ordered Ba0.6Sr0.4TiO3 (C2/m, no. 12) was studied in SCAN, where its lattice parameter a equals 16.762 Å, its unit-cell parameter b equals 5.593 Å, its c equals 6.848 Å and its beta equals 105.80 degrees.
Sr2(VO)3(SeO3)5 (Pnma) was studied in PBE0, where its calculated bandgap energy equals 4.86 eV.
schafarzikite (FeSb2O4) was studied in PBE+U, where its top Γ-point phonon frequency ν_max with the long-range dipole-dipole (LO-TO) correction equals 684 cm-1.
Within DFT-HSE06, wurtzite ZnO (P63mc) (remark: the highest polar mode's) is found to have a TO phonon wavenumber at the Brillouin zone centre of 396 cm-1. As measured, it has a zone-centre TO phonon of 379 cm⁻¹ (wurtzite, A1, bulk, Raman).
β-Ge3N4 was studied in LAK, where its calculated bandgap energy equals 2.61 eV.
Within r2SCANh, cerium cobalt boride (CeCo3B2) (P6/mmm, no. 191) is found to have a θD of 570 K. Experimentally, CeCo3B2 (P6/mmm) has a Debye temperature of 278 K (calorimetric, specific heat).
Within rVV10, the Mg-Cu compound Mg2Cu (Fddd, no. 70) is found to have a lattice parameter a of 5.268 Å, a unit-cell parameter b of 9.037 Å and a c of 18.338 Å. Measurements on it find a = 5.284, b = 9.07, c = 18.25 Å (diffraction, on the paper's own axes).
Within DFT-PBE, galena (PbS) (Fm-3m, no. 225) is found to have a C33 of 125 GPa, a C44 of 20.1 GPa and a C66 of 20.1 GPa. When it is measured, the C44 is 24.8 GPa (cubic).
Within r2SCAN+D3, AlGdO3 perovskite is found to have a C33 of 405 GPa, a C44 of 150 GPa and a C66 of 162 GPa.
Within MS2, HfGeO4 (I41/a, no. 88) is found to have an enthalpy of formation of -2.69 eV per atom.
sodium indium oxide (NaInO2) (R-3m, no. 166) was studied in RPBE, where its calculated bandgap energy equals 1.89 eV. Measurements on it find a band gap of 3.9 eV (rhombohedral delafossite, powder, diffuse reflectance spectroscopy).
natrotantite (Ta4Na2O11) was studied in DFT-PBEsol, where its enthalpy of formation equals -2.80 eV per atom.
B2 CsCl was studied in DFT (LDA), where its calculated bandgap energy equals 4.99 eV. As measured, it has a band gap of 8.4 eV (approximate, exciton absorption not clearly separated, optical absorption).
Within vdW-DF-cx, rock-salt SrSe is found to have a volume of 30.1 Å^3/atom. Measurements on it find a volume of 30.23 Å³/atom (diffraction).
La3Te4 (I-43d) was studied in B3LYP, where its volume equals 34.1 Å^3/atom. In the lab, it shows a volume of 31.79 Å³/atom (diffraction).
chalcopyrite InLiTe2 (I-42d, no. 122) was studied in HSE06, corrected for spin-orbit coupling, where its enthalpy of formation equals -0.77 eV per atom.